We ran DFT (PBEsol) on Ti₈SiC₃ [R3̄m, no. 166] (+1.2% (101̄0) biaxial strain) and found that its atomic volume is 15 A^3/atom.
We ran r2SCAN meta-GGA on Y₅Rh₂O₁₂ [C2/m, no. 12] (P = 8 GPa) and found that its atomic volume is 13 A^3/atom.
We ran r2SCAN meta-GGA on YZnSn [P6₃/mmc, no. 194] (-0.5% (0001) biaxial strain) and found that its atomic volume is 23 A^3/atom.
We ran DFT (PBEsol) on CrWN₂ [Cm, no. 8] and found that its atomic volume is 9 A^3/atom.
When SrLaZn₂Si₂ [P3̄m1, no. 164] (+2.25% (0001) biaxial strain) is calculated with SG4, the atomic volume is 23 A^3/atom.
When HfZr₃VO₁₀ [R3m, no. 160] is calculated with DFT (PBEsol), the atomic volume is 10 A^3/atom.
In experiments on NiMn (Pm-3m), the volume is 13.23 Å³/atom (diffraction). We ran DFT (PBEsol) on B2 NiMn [Pm3̄m, no. 221] and found that its atomic volume is 12 A^3/atom.
When CoPt₃Al₁₂ [P4/mmm, no. 123] is calculated with MS1, the atomic volume is 14 A^3/atom.